cubic cadmium telluride was studied in GGA-PBEsol, where its volume equals 34.2 Å³/atom. In experiments on it, the volume is 34.01 Å³/atom (diffraction).
Within r²SCAN, CsRbO (F-43m) (-0.5% biaxial strain in the (001) plane) is found to have a theoretical smallest direct gap of 2.442 eV.